Simulation summary

r2SCAN run on orthorhombic Ta3O8 (space group Pmma), +0.75% strain applied along the [010] axis finished: lattice constant a = 16.84 Å, lattice constant b = 3.913 Å, lattice constant c = 9.026 Å, density = 7.494 g/cm³, mean distance to the nearest neighbour = 1.953 Å, shortest distance from O to its first shell of neighbours = 1.894 Å; vs experiment: Ta3O8 (Pmma): a = 16.702, b = 3.84, c = 8.929 Å (diffraction, on the paper's own axes)
PET-OMat-S (machine-learned potential) run on tetragonal Pt4AuNi5 (space group P4/mmm) finished: elastic constant C44 = 99.52 GPa, Poisson's ratio (Hill average) = 0.336, longitudinal speed of sound in a polycrystal = 4.382 km/s, transverse speed of sound in a polycrystal = 2.179 km/s, elastic Debye temperature = 305.7 K
SevenNet-0 (machine-learned potential) run on tetragonal AgAlSiSe4 (space group I-4) finished: formation energy = -0.54 eV/atom
PBEsol run on Cr2NiZn (space group P4/mmm) finished: bulk modulus = 167 GPa
PBEsol run on trigonal ordered PbZn2S0.5Se2.5 (space group P3m1) finished: formation energy = -0.52 eV/atom
TASK run on trigonal PdAu3Sn6 (space group P3m1), biaxially strained by -1.6% in the (0001) plane (remark: doubtful: the average over energy may be far from the value at the Fermi level itself, and can even change the other way) finished: density of states within about 0.2 eV of the Fermi level = 0.374 states/eV per atom
r2SCAN run on rhombohedral Sc2SbS (space group R-3m) finished: density = 4.751 g/cm³, mean distance to the nearest neighbour = 2.720 Å, lattice constant a = 3.885 Å, lattice constant c = 19.55 Å, mean distance from the Sb site to its 6 nearest neighbours = 2.889 Å
r2SCAN run on tetragonal LaTa2Fe3 (space group P4/mmm), ferromagnetic finished: computed band gap = 0.00 eV
r²SCAN+SOC run on tetragonal Mo3Au2 (space group I4/mmm) finished: computed band gap = 0.00 eV
r2SCAN run on LiBa4Nb3O12 (space group Im-3m) finished: formation energy = -3.16 eV/atom
r²SCAN+D3(BJ) run on monoclinic C2H9N11O8 (space group C2/c), at p = 1.5 GPa finished: volume = 8.5 Å³/atom; vs experiment: C2H9N11O8 (C2/c) at ambient pressure: volume = 9.15 Å³/atom (85 K, diffraction)
r2SCAN run on BaSrCaPbSe4 (space group P-1), P-1 order finished: formation energy = -1.91 eV/atom